At the DFT-PBEsol level, YScSi3N4O3 (Cmm2, orthorhombic) shows an avg. distance from Sc to its 9 NNs of 2.455 Å.
According to DFT-PBEsol, gallium(III) antimonide-I has an atomic volume of 29 Å3/atom.
Measurements on HfTiO4 (orthorhombic, Pbcn) find an optical gap of 3.42 eV (film, annealed, indirect allowed transition, XPS Hf:Ti 0.38:0.62, optical absorption). According to r²SCAN+D3(BJ)-ATM, the (100) facet of hafnium titanate (HfTiO4) (C2/m, monoclinic) (12.2 Å thin film) has a computed band gap of 2.6 eV.
At the DFT-PBEsol level, the (010) surface of AgInSn (Cm) (10.6 Å film) (remark: doubtful) shows a density of states N(E) averaged over approximately E_F ± 0.2 eV of 0.376 states/eV per atom.
At the DFT-PBEsol level, Nb2Cr2CN (P4mm, tetragonal) shows a lowest q = 0 optical phonon frequency ν_opt (minus sign if imaginary) of 151.2 cm^-1.
According to DFT-PBEsol, Be2Zn3CdTe6 (P1, triclinic) has an electron effective mass m* of 0.13 m0.
According to MACE-MPA-0 (machine-learned potential), Mg2Zn5CdO8 (P1, triclinic) has a G_H of 35.66 GPa, an E_Hill of 97.01 GPa, a frequency of the highest optical mode at Γ in the computed cell of 529.8 cm^-1, a ΔH_mix relative to MgZn3O4 (Cmc21) and MgCd3O4 (Cmc21) of 11.18 meV atom⁻¹, a Hill-averaged Poisson ratio of 0.360 and a speed of sound (longitudinal, polycrystalline) of 5.728 km s⁻¹.
In the lab, GeO2 (P3221) shows a band gap of 6.6 eV (hexagonal, quartz type). At the GLLB-SC level, α-quartz germanium oxide (P3_221, trigonal) shows a computed band gap of 6.3 eV.
According to DFT-PBE, a Zn_Li center in dilithium selenide (Li2Se) (Immm, orthorhombic) (doped with 12.5% zinc and biaxially strained by +0.5% in the (110) plane) has a cell length a of 4.388 Å, a unit-cell parameter b of 4.267 Å, a unit cell dimension c of 6.035 Å, an avg. dopant–NN distance (4 neighbors) of 2.744 Å and a lattice volume change on a per-atom basis of 3.086 %.
According to DFT-PBEsol, the (100) SiGe surface (Ama2, orthorhombic) (d_slab = 9.8 Å, hydrogen termination) has a surface energy γ relative to the bulk crystal and gas-phase H2 of 0.244 J/m^2.
At the DFT (LDA) level, a 2D sheet of gold monoiodide (AuI) (P4_2/ncm, tetragonal) (layer number N = 1) shows an electron effective mass m* of 1.21 m0.
When Cs2TeCl6 (Fm-3m) is measured, the volume is 31.65 Å³/atom (diffraction). According to DFT-PBE, vacancy-ordered double perovskite cesium hexachlorotellurate has an atomic volume of 35 Å3/atom.
As measured, the (110) surface of InSb (F-43m) has an electron affinity of 4.59 eV (single crystal, (110) face, photoelectric threshold minus gap). According to WC, the (110) surface of zinc-blende InSb (F-43m) (13.8 Å film) has a conduction band minimum below the vacuum level of 3.8 eV.
According to vdW-DF-cx, the (010) surface of Ta2O5 (Cmmm) (6.5 Å film) has a VBM depth below vacuum of 5.5 eV.
According to DFT-PBEsol, a neutral B_i center in Hf3ZrCN3 (Pmm2, orthorhombic) (32-atom supercell) has a density of states N(E) averaged over approximately E_F ± 0.4 eV of 0.229 states/eV per atom.
According to SevenNet-l3i5 (machine-learned potential), HgZnSe2 (P3m1, trigonal) has a single-crystal elastic constant C44 of 14.05 GPa, a Hill-averaged Poisson ratio of 0.349, a speed of sound (longitudinal, polycrystalline) of 3.246 km s⁻¹, a transverse sound velocity v_t of the polycrystalline aggregate of 1.561 km s⁻¹ and a θ_D^el of 173.9 K.
According to DFT-PBE, Si2As3PO14 (P1) (remark: doubtful: it includes the strain energy of another functional's geometry) has a ΔH_mix relative to SiP2O7 (P21/c) and SiAs2O7 (P21/c) of 6.892 meV atom⁻¹.
At the DFT-PBEsol level, the (11-20) surface of Sn2CGe (R3m) (5.8 Å film) shows a mean nearest-neighbour (NN) spacing of 2.188 Å, a slab thickness between the outermost nuclei of 5.034 Å and a minimum distance between any two atoms of 1.433 Å.
According to SevenNet-l3i5 (machine-learned potential), a neutral O_i center in TaNbO5 (Pmc2_1, orthorhombic) (28-atom supercell, referenced to the pure elements) has an E_f of 1.5 eV.
In experiments on Cd (phase not stated), the mean surface energy is 0.67 J/m² (573 K). At the DFT-PBE level, the (001) surface of Cd (Fm-3m) (6.8 Å film) shows a surface formation energy of 0.5 J/m^2.
According to HSE03, DyTaO4 (P2/c) (remark: not the ground state) has a magnetization M of 0.8 Bohr magnetons per atom.
At the HSE06@PBE level, the (110) CsKF2 surface (P4/mmm, tetragonal) (8.8 Å thin film) shows a computed band gap of 6.2 eV.
At the PBE+D3(BJ) level, the (010) facet of cadmium diphosphide (CdP2) (Pna2_1, orthorhombic) (8.2 Å thin film) (remark: doubtful: it includes the strain energy of another functional's geometry) shows a surface formation energy of 0.9 J/m^2.
According to DFT-PBEsol, the (110) surface of TiGeSi (F222) (8.4 Å film) has a surface formation energy of 2.1 J/m^2.